Calculated properties

At the r²SCAN level, DyIr3B2 in P6/mmm, No. 191 shows an E_f of -0.77 eV/atom.
At the r2SCAN, with faces that PET-OMat relaxed and DFT didn't level, SrZnOS in P63mc, No. 186 shows a formation energy of a 5 nm nanoparticle (slabs relaxed with an MLIP only) of -1.954 eV/atom.
According to r²SCAN, the (001) surface of HfNF in Pmmn has a surface energy σ of 0.13 J m-2.
At the r²SCAN level, MgRh2Ge in Pnma shows an E_f of -0.55 eV/atom.
At the VASP (PBE) level, 20 µm of 3C-C, doped to 2e15 cm⁻³ shows a BV of 3530 V and an e⁻ drift velocity at breakdown of 1.68 10⁷ cm/s.
At the DD-r2SCANH with spin-orbit coupling level, YAlO3 in R-3c, No. 167 shows a calculated bandgap energy of 7.96 eV.
According to HSE, Cs3Sb2I9 in P-3m1, No. 164 has a calculated direct band gap of 1.87 eV.
According to VASP (PBEsol, Makov-Payne), threefold-coordinated oxygen vacancy adjacent to two Si atoms in ZrO2 at Δμ(O) = −3 eV has an ionic relaxation energy for the first excess electron of 0.000 eV, an optical trap depth of the first electron of 0.000 eV, a defect correlation energy U of -1.24 eV and a binding energy (BE) of 1.69 eV.
According to HSE, wurtzite GaP has a calculated direct band gap of 2.20 eV. As measured, GaP (P63mc) has a band gap of 2.19 eV (nanostructure, film, 10 K, photoluminescence excitation).
At the GGA-PBE level, A15 V3Pt in Pm-3n shows an E_f of -0.43 eV/atom.
At the r²SCAN level, Li2ZnO2 in P-4m2, No. 115 shows an E_f of -1.77 eV/atom.
According to r2SCAN+U, CoInO3 in P21/m has a volume of 11.1 Å³ per atom.
According to GGA-PBE, CsRu2Se2 in I4/mmm, No. 139 has a volume of 24.4 Å³ per atom.
According to r²SCAN, Mo4Sb in P4/nmm has a volumetric mass density of 9.38 g/cc, a formation energy with respect to competing phases of 39 meV atom⁻¹, an E_coh of 4.97 eV/atom and a DOS at the Fermi level of 0.38 per eV per atom.
According to r2SCAN+rVV10, LiYS2 in R-3m, No. 166 has a volumetric mass density of 3.30 g/cc, a formation energy with respect to competing phases of -54 meV atom⁻¹ and an E_coh of 5.16 eV/atom.
At the r2SCAN+rVV10 level, MgSnCl6 in P312, No. 149 shows a net spin moment of 0.00 Bohr magnetons per atom.